DFT results

* monoclinic SnZrS4 (C2/m, no. 12), neutral O at an interstitial site (O_i), 36-atom simulation cell: DSH computed maximum gap around the Fermi energy 2.094 eV, computed electronic gap between occupied and empty levels 2.094 eV
* monoclinic FrHClBr (Pm, no. 6), neutral Br monovacancy (V_Br), 32-atom simulation cell: PBE0-1/3 computed maximum gap around the Fermi energy 4.741 eV, computed electronic gap between occupied and empty levels 4.741 eV, total spin moment per cell 1 Bohr magnetons, largest atomic spin magnetic moment 0.306 Bohr magnetons
* triclinic MgSb2P2O10 (P1, no. 1): DFT-HSE06 computed maximum gap around the Fermi energy 4.109 eV, computed electronic gap between occupied and empty levels 4.109 eV
* tetragonal InAg2BSe4 (I-4, no. 82): r2SCANh computed maximum gap around the Fermi energy 1.530 eV, computed electronic gap between occupied and empty levels 1.530 eV
* rhombohedral TlRbI2 (R3m, no. 160), substitutional Cd on the Tl site (Cd_Tl), 1/7 substitution: optB86b-vdW computed maximum gap around the Fermi energy 1.432 eV, computed electronic gap between occupied and empty levels 0.269 eV
* orthorhombic ScNaP2S6 (Fdd2, no. 43), substitutional Hf on the Sc site (Hf_Sc), 1/4 substitution: DFT-HSE06 computed maximum gap around the Fermi energy 2.683 eV, computed electronic gap between occupied and empty levels 0.950 eV, total spin moment per cell 1 Bohr magnetons, largest atomic spin magnetic moment 0.399 Bohr magnetons
* orthorhombic AgNCO (Cmcm, no. 63): DFT (LDA) computed maximum gap around the Fermi energy 1.801 eV, computed electronic gap between occupied and empty levels 1.801 eV [experiment: optical gap = 4.0 eV (optical)]
* orthorhombic magnesium orthovanadate (Cmce, no. 64), substitutional W on the Mg site (W_Mg) (site 1 of 2), 1/6 substitution: DFT-HSE06 computed maximum gap around the Fermi energy 1.992 eV, computed electronic gap between occupied and empty levels 0.121 eV, total spin moment per cell 4 Bohr magnetons [experiment: undoped Mg3V2O8 (Cmce): optical gap = 3.85 eV (fundamental absorption boundary, optical absorption)]
* LiSbF6 (R-3), Hg substituting for Li, 1 in 4: DFT-HSE06 computed maximum gap around the Fermi energy 4.305 eV, computed electronic gap between occupied and empty levels 0.983 eV, total spin moment per cell 1 Bohr magnetons, largest atomic spin magnetic moment 0.531 Bohr magnetons
* orthorhombic SrSnO3 (Pnma): CAM-B3LYP computed maximum gap around the Fermi energy 6.636 eV, computed electronic gap between occupied and empty levels 6.636 eV [experiment: optical gap = 4.06 eV (perovskite)]
* monoclinic GaBP2 (Pm, no. 6), neutral Ga interstitial (Ga_i), 24-atom simulation cell: DFT-HSE06 computed maximum gap around the Fermi energy 0.955 eV, computed electronic gap between occupied and empty levels 0.000 eV
* CdSn5O6 (P1), Tl substituting for Sn (site 3 of 5), 1 in 15: r2SCAN+D3(BJ) computed maximum gap around the Fermi energy 0.551 eV, computed electronic gap between occupied and empty levels 0.000 eV